Simulation summary

HSE06 hybrid DFT run on trigonal Ge1 I1 Na1 O6 (space group P312, #149), under biaxial strain of -3% in the (0001) plane finished: volume = 12.1 Å³ per atom
PBEsol+D3 run on orthorhombic F (space group Fmmm, #69), at 2 gigapascals finished: volume = 12.4 Å³ per atom
DFT (PBEsol) run on monoclinic Hf2 Hg3 In6 La1 (space group C2/m, #12) finished: volume = 22.4 Å³ per atom
HSE06 hybrid DFT run on Ca6Pd2SbAu3 (space group Immm) finished: volume = 24.4 Å³ per atom
DFT-LDA run on tetragonal Cu1 Ni2 Ta1 (space group I4/mmm, #139) finished: volume = 11.9 Å³ per atom
r2SCAN meta-GGA run on triclinic Cs2 Ge2 S4 Se1 Te1 (space group P1, #1) finished: volume = 35.7 Å³ per atom
DFT-LDA run on orthorhombic As1 Co1 (space group Pnma, #62) finished: volume = 12.6 Å³ per atom; vs experiment: volume = 13.52 Å³/atom (diffraction)
PET-MAD-S 1.6 (machine-learned potential) run on orthorhombic Al2 Ga1 N3 (space group Immm, #71), uniaxial strain ∥ [010]: -0.8% finished: volume = 8.6 Å³ per atom